DFT results

Task: estimate the PBEsol result for Rb$_{2}$ClBr [P4/mmm].
Answer: V/N 38 Å³ per atom

Q: What does vdW-DF2 give for BaNi3Ag2 [P6/mmm]?
A: The V/N is 20 Å³ per atom.

Task: estimate the r²SCAN result for Mg$_{2}$SeS [P4/mmm] (3:3 superlattice).
Answer: V/N 19 Å³ per atom

In experiments on unstrained SrZnO2 (Pnma), the volume is 13.90 Å³/atom (diffraction).
Task: estimate the rigid-ion Morse (force field) result for SrZnO2 [R-3m] (-1.2% biaxial strain in the (0001) plane) (remark: doubtful: it relaxed to a cell whose proportions differ from the given one's by over 8%).
Answer: V/N 19 Å³ per atom

Q: What does MS2 give for the Ta-In compound Ta$_{3}$In [P4/mmm] (biaxial ε$_{∥}$ = -1.2%, (100) plane)?
A: The V/N is 18 Å³ per atom.

In the lab, Ga (Cmcm) shows a volume of 18.68 Å³/atom (257 K, diffraction).
Q: What does LDA give for Ga [R$\bar{3}$m]?
A: The V/N is 21 Å³ per atom.

Task: estimate the r²SCAN result for ZnCdAl4O8 [C2/m].
Answer: V/N 10 Å³ per atom

Q: What does r²SCAN+SOC give for TiMoSi$_{2}$C$_{4}$ [P3m1] (P = 4 GPa)?
A: The V/N is 11 Å³ per atom.

Q: What does r²SCAN give for Ca$_{2}$SSe [P4/mmm]?
A: The V/N is 25 Å³ per atom.

Task: estimate the AM05 result for CsRbLi$_{2}$Hg$_{2}$S$_{4}$ [Cmm2].
Answer: V/N 26 Å³ per atom

Q: What does r²SCAN+D3(BJ) give for the aluminum gallium telluride Al$_{5}$GaTe$_{6}$ [Cm]?
A: The V/N is 31 Å³ per atom.

Task: estimate the r²SCAN result for the copper bismuth oxide CuBiO$_{2}$ [C2/m].
Answer: V/N 17 Å³ per atom

Task: estimate the MS2 result for the tin silicide SnSi$_{3}$ [P3m1] (ε_[0001] = -3%, uniaxial).
Answer: V/N 23 Å³ per atom

Q: What does PBEsol give for Cs2BaSn2Te4 [C2/m]?
A: The V/N is 41 Å³ per atom.

Q: What does MS-B86bl give for WCo2 [Cmcm]?
A: The V/N is 12 Å³ per atom.

Task: estimate the r²SCAN+rVV10 result for the Mg-Pt-Ag compound Mg$_{2}$PtAg [Fm$\bar{3}$m].
Answer: V/N 16 Å³ per atom

Task: estimate the PBEsol result for the indium gallium oxide InGa$_{3}$O$_{6}$ [Cm].
Answer: V/N 11 Å³ per atom

Task: estimate the PBEsol result for Cu$_{2}$ZnSnS$_{2}$Te$_{2}$ [Fmm2] (P = 2 GPa).
Answer: V/N 23 Å³ per atom

Task: estimate the SOGGA result for Ta$_{2}$V$_{2}$CN [P3m1].
Answer: V/N 12 Å³ per atom

Task: estimate the LDA result for potassium rubidium copper phosphide (KRb2Cu3P2) [R-3m, #166].
Answer: V/N 23 Å³ per atom

Q: What does HSE12 give for the sodium lanthanum vanadium oxide NaLaVO$_{4}$ [P4/nmm] (ε_[001] = -2.25%, uniaxial) (remark: not the ground state)?
A: The V/N is 13 Å³ per atom.

Task: estimate the TPSS result for the francium rubidium silver telluride FrRbAg$_{2}$Te$_{2}$ [P$\bar{3}$m1].
Answer: V/N 37 Å³ per atom

Q: What does r²SCAN give for the Ag-Cu-Sn compound AgCuSn [Amm2]?
A: The V/N is 19 Å³ per atom.

Q: What does PBEsol give for the cesium rubidium cobalt oxide CsRb$_{3}$Co$_{2}$O$_{4}$ [Amm2]?
A: The V/N is 23 Å³ per atom.

Q: What does SOGGA11 give for the titanium zirconium silicide TiZr$_{2}$Si$_{2}$ [P4/mbm]?
A: The V/N is 18 Å³ per atom.

Task: estimate the GFN1-xTB (tight binding) result for the cobalt silicide Co$_{3}$Si [P6$_{3}$/mmc] (ε_[0001] = -1.2%, uniaxial).
Answer: V/N 10 Å³ per atom

Q: What does WC give for K$_{2}$MoOF$_{5}$ [I4mm]?
A: The V/N is 16 Å³ per atom.

Q: What does SevenNet-0 (machine-learned potential) give for the platinum lead bismuth oxide PtPbBiO$_{6}$ [P312]?
A: The V/N is 15 Å³ per atom.

Q: What does MS-B86bl give for the scandium cobalt nickel boride ScCoNi$_{2}$B$_{2}$ [Cccm]?
A: The V/N is 10 Å³ per atom.

Q: What does r²SCAN give for AgTl$_{3}$P$_{2}$Se$_{2}$ [P$\bar{4}$m2]?
A: The V/N is 28 Å³ per atom.

Task: estimate the LDA result for GeSSe [I2$_{1}$2$_{1}$2$_{1}$] (remark: doubtful: it relaxed to a cell whose proportions differ from the given one's by over 8%).
Answer: V/N 24 Å³ per atom

Measurements on TiCu (P4/mmm) find a volume of 14.08 Å³/atom (diffraction).
Q: What does PBEsol give for B2 TiCu?
A: The V/N is 14 Å³ per atom.